Computed values

Q: What does DFT-HSE06 give for Rb3TeF (Pm-3m, no. 221) (biaxially strained by +2% in the (001) plane)?
A: The ρ_calc is 3.792 g/cc, the ⟨d_NN⟩ is 3.023 Å, the shortest center-to-vertex distance in the Te coordination polyhedron is 3.948 Å, the maximum first-shell Te–neighbour separation r_max is 4.005 Å and the perpendicular strain ε_⊥ along the (001) normal is -0.945 %.

Task: estimate the DFT-r2SCAN result for Hf2NbN2 (R-3m, no. 166).
Answer: ρ_calc 11.78 g/cc, ⟨d_NN⟩ 2.230 Å, cell length a 3.194 Å, cell length c 22.89 Å and avg. NN distance at the Nb site (6 neighbors) 2.244 Å

Measurements on Cs2NaScBr6 (Fm-3m) find a = 11.07 Å (elpasolite (cubic K2NaAlF6 type), powder X-ray diffraction).
Q: What does DFT-r2SCAN give for double perovskite Cs2NaScBr6 (Fm-3m)?
A: The ρ_calc is 3.947 g/cc, the ⟨d_NN⟩ is 2.931 Å, the cell length a is 11.10 Å and the avg. NN distance at the Sc site (6 neighbors) is 2.650 Å.

Task: estimate the r²SCAN+D3(BJ) result for PdTeBr2 (P21/m, no. 11).
Answer: ρ_calc 6.221 g/cc, ⟨d_NN⟩ 2.674 Å, cell length a 6.824 Å, unit-cell edge length b 3.881 Å, cell length c 8.507 Å and conventional unit-cell parameter β 111.1 degrees

Q: What does DFT-r2SCAN give for CsRb2KAu2Bi2 (Pm)?
A: The ρ_calc is 6.000 g/cc, the ⟨d_NN⟩ is 3.175 Å, the cell length a is 6.513 Å, the unit-cell edge length b is 7.141 Å, the cell length c is 7.330 Å and the conventional unit-cell parameter β is 110.4 degrees.

Task: estimate the DFT-HSE06 result for LuZr2NbO8 (I-4, no. 82).
Answer: ρ_calc 6.977 g/cc, ⟨d_NN⟩ 1.991 Å, cell length a 5.125 Å, cell length c 10.48 Å and avg. NN distance at the Lu site (8 neighbors) 2.306 Å

Task: estimate the DFT-r2SCAN result for Tl2AgBiCl6 (Fm-3m, no. 225).
Answer: ρ_calc 5.144 g/cc, ⟨d_NN⟩ 2.873 Å, cell length a 10.66 Å and avg. NN distance at the Tl site (12 neighbors) 3.769 Å

Q: What does DFT-r2SCAN give for LaScN2 (Cmmm, no. 65)?
A: The ρ_calc is 5.813 g/cc, the ⟨d_NN⟩ is 2.303 Å, the cell length a is 4.956 Å, the unit-cell edge length b is 14.72 Å, the cell length c is 4.978 Å and the avg. NN distance at the La site (6 neighbors) is 2.538 Å.

Task: estimate the DFT-r2SCAN result for MgNiPdAl (I4/mmm, no. 139).
Answer: ρ_calc 6.439 g/cc, ⟨d_NN⟩ 2.570 Å, cell length a 4.179 Å, cell length c 12.78 Å, average nearest-neighbor distance around Ni (CN = 13) 2.752 Å and average nearest-neighbor distance around Pd (CN = 13) 2.750 Å

Task: estimate the DFT-PBEsol result for SrSiSn3 (Fmm2).
Answer: ρ_calc 5.689 g/cc, ⟨d_NN⟩ 2.842 Å, cell length a 7.212 Å, unit-cell edge length b 7.744 Å, cell length c 9.865 Å and avg. NN distance at the Si site (5 neighbors) 2.753 Å

Task: estimate the DFT-r2SCAN result for Ir2PdZn3 (Cmmm, no. 65).
Answer: ρ_calc 13.97 g/cc, ⟨d_NN⟩ 2.597 Å, cell length a 4.230 Å, unit-cell edge length b 12.69 Å, cell length c 3.043 Å and avg. NN distance at the Pd site (14 neighbors) 2.779 Å

Task: estimate the DFT-r2SCAN result for PtRh2 (Cmcm, no. 63).
Answer: ρ_calc 15.51 g/cc, ⟨d_NN⟩ 2.700 Å, cell length a 8.137 Å, unit-cell edge length b 4.695 Å, cell length c 4.495 Å and avg. NN distance at the Rh site (12 neighbors) 2.723 Å

Task: estimate the DFT-r2SCAN result for MgYAlPb2 (P3m1).
Answer: ρ_calc 6.765 g/cc, ⟨d_NN⟩ 2.907 Å, cell length a 4.609 Å, cell length c 7.399 Å and avg. NN distance at the Pb site (7 neighbors) 2.998 Å

Q: What does DFT-r2SCAN give for LaYRhCu (Amm2)?
A: The ρ_calc is 7.226 g/cc, the ⟨d_NN⟩ is 2.779 Å, the cell length a is 4.594 Å, the unit-cell edge length b is 3.847 Å, the cell length c is 10.25 Å and the avg. NN distance at the Cu site (9 neighbors) is 2.971 Å.

Task: estimate the DFT-r2SCAN result for ZrSiNbN3 (P3m1).
Answer: ρ_calc 6.975 g/cc, ⟨d_NN⟩ 2.067 Å, cell length a 2.897 Å, cell length c 8.329 Å and avg. NN distance at the Si site (6 neighbors) 1.949 Å

As measured, YCuSn (P63mc) has a = 4.513, c = 7.274 Å (powder and single-crystal XRD).
Q: What does DFT-r2SCAN give for YCuSn (P63mc, no. 186)?
A: The ρ_calc is 6.979 g/cc, the ⟨d_NN⟩ is 2.764 Å, the cell length a is 4.512 Å, the cell length c is 7.319 Å and the avg. NN distance at the Cu site (7 neighbors) is 2.826 Å.